Calculated properties

## Sr$_3$AlO$_4$F (I4/mcm)
an estimate of Ce³⁺'s light (r²SCAN+U ΔSCF and a learned potential's force constants) results
estimated ΔE$_{Stokes}$(Ce³⁺): 0.13 eV
estimated PL linewidth of each Ce(III) doublet component at T = 300 K: 147 meV

## Sr$_3$B$_2$S$_6$ (R-3c)
an estimate of Ce³⁺'s light (r²SCAN+U ΔSCF and a learned potential's force constants) results
estimated ΔE$_{Stokes}$(Ce³⁺): 0.15 eV
estimated PL linewidth of each Ce(III) doublet component at T = 300 K: 151 meV

## double perovskite Ba$_2$LuSbO$_6$
an estimate of Ce³⁺'s light (r²SCAN+U ΔSCF and a learned potential's force constants) results
estimated ΔE$_{Stokes}$(Ce³⁺): 0.20 eV
estimated PL linewidth of each Ce(III) doublet component at T = 300 K: 187 meV

## Sr$_3$Ga$_2$N$_4$ (Pnna)
an estimate of Ce³⁺'s light (PBEsol ΔSCF and a learned potential's force constants) results
estimated ΔE$_{Stokes}$(Ce³⁺): 0.24 eV
estimated PL linewidth of each Ce(III) doublet component at T = 300 K: 201 meV

## strontium lutetium oxide (Pnma)
an estimate of Ce³⁺'s light (r²SCAN+U ΔSCF and a learned potential's force constants) results
estimated ΔE$_{Stokes}$(Ce³⁺): 0.31 eV
estimated PL linewidth of each Ce(III) doublet component at T = 300 K: 233 meV

## Sr$_2$Ca(PO$_4$)$_2$ (R-3m)
an estimate of Ce³⁺'s light (r²SCAN+U ΔSCF and a learned potential's force constants) results
estimated ΔE$_{Stokes}$(Ce³⁺): 0.63 eV
estimated PL linewidth of each Ce(III) doublet component at T = 300 K: 314 meV

## Ca$_2$HfO$_4$ (Pbca)
an estimate of Ce³⁺'s light (PBEsol ΔSCF and a learned potential's force constants) results
estimated ΔE$_{Stokes}$(Ce³⁺): 0.31 eV
estimated PL linewidth of each Ce(III) doublet component at T = 300 K: 229 meV

## strontianite (SrCO3) (Pnma)
an estimate of Ce³⁺'s light (r²SCAN+U ΔSCF and a learned potential's force constants) results
estimated ΔE$_{Stokes}$(Ce³⁺): 0.28 eV
estimated PL linewidth of each Ce(III) doublet component at T = 300 K: 211 meV